DFT results

Formula  Space group  Case  Method  Remark  Result  observed
Mo2Si3C5  R3m  +2% biaxial strain in the (0001) plane  r²SCAN  -  volume 11.6 Å³/atom  -
L10 NbIr  -  +0.8% biaxial strain in the (110) plane  vdW-DF-cx  -  volume 15.9 Å³/atom  unstrained NbIr (P4/mmm): volume 15.66 Å³/atom (diffraction)
ordered Cd0.8Zn0.2S  I-4m2  -  rev-vdW-DF2  -  theoretical smallest direct gap 1.014 eV  -
VReP2  P-3m1  -  GGA-PBEsol  -  elastic Debye temperature 548.2 K  -
ZrNb3C4  I4/mmm  -  AM05  -  density of states within about 0.2 eV of the Fermi level 0.334 states/eV per atom  -
Ra4As3PH4  R3m  -  r²SCAN  -  hole mass (harmonic mean over directions) 0.325 m_e; highest zone-centre vibration of the computed cell 2212 cm⁻¹; energy of mixing from RaAsH and RaPH in the R3m structure 1.738 meV/atom  -
Rb3RhH6  Fm-3m  -  WC  -  mean electron mass 0.53 m_e  -
Co2HfSi2  I4/mmm  +0.75% biaxial strain in the (100) plane  r²SCAN  without LO-TO splitting  top optical phonon 523 cm-1  -
ordered Ge1.5Sn1.5C  Pmm2  -  GGA-PBEsol  -  energy of formation 0.43 eV/atom  -
Cd3Sn3S4Se2  P3m1  -  HSE  doubtful: it includes the strain energy of another functional's geometry  energy of formation -0.46 eV/atom  -
SrZn5  P6/mmm  -  AM05  -  volume 17.4 Å³/atom  SrZn5 (Pnma): volume 19.59 Å³/atom (diffraction)
rhombohedral antimony(III) telluride  R-3m  +3.6% shear strain between [11-20] and [0001]  rev-vdW-DF2  -  energy relative to the unstrained cell 3.883 meV/atom; shear stress 1.035 GPa  -
K6O2Te  P-31m  -  HSE  -  theoretical smallest direct gap 2.034 eV  -
SrMg2H6  P4/mmm  at 12 GPa  N12  without LO-TO splitting  top optical phonon 2302 cm-1  -
rock-salt mercuric selenide  -  -  vdW-DF-cx  -  volume 23.7 Å³/atom  HgSe (F-43m): volume 28.15 Å³/atom (diffraction)
WZr2TiN2  Amm2  -  r²SCAN  -  energy of formation -1.10 eV/atom  -
IrRhZnGa  F-43m  -1.5% biaxial strain in the (110) plane  GGA-PBEsol  without LO-TO splitting  top optical phonon 244 cm-1  -
CsLi2AsBr6  R-3  -  PET-MAD-S 1.6 (machine-learned potential)  -  bulk modulus 14 GPa  -
ordered Ga0.5Al0.5Se  Pnma  on the lattice of GaAlTe2  DD-r2SCANH  doubtful: a control may not isolate what it is meant to, or may not be quite as described  theoretical band gap 2.67 eV  -
SrMgAu2Ga2  P-3m1  -  HSE  -  energy of formation -0.61 eV/atom  -
Sr2Mg2Zn3AgSi4  Cm  -  r²SCAN  doubtful: it includes the strain energy of another functional's geometry  energy of mixing from SrMgAg2Si2 and SrMgZn2Si2 in the P-3m1 structure -0.831 meV/atom  -
Zr2RuIn  P4/mmm  on the lattice of Zr2FeIn  optB86b-vdW  -  density of states within about 0.2 eV of the Fermi level 0.834 states/eV per atom  -
Cu3Sn4  C2/m  -  PET-OMat-S (machine-learned potential)  -  shear modulus (Hill average) 18.21 GPa; Young's modulus (Hill average) 50.15 GPa; Poisson's ratio (Hill average) 0.377; longitudinal speed of sound in a polycrystal 3.430 km/s; transverse speed of sound in a polycrystal 1.526 km/s; elastic Debye temperature 188.3 K  -
fluorite-type strontium chloride  Fm-3m  -  GGA-PBEsol  -  lowest optical phonon at the zone centre (negative if imaginary) 141.3 cm⁻¹; mean lattice thermal conductivity at 300 K 2.770 W/(m K); mean lattice thermal conductivity at 300 K with a single isotope of each element 2.791 W/(m K)  thermal conductivity 2.3 W/(m K) (300 K)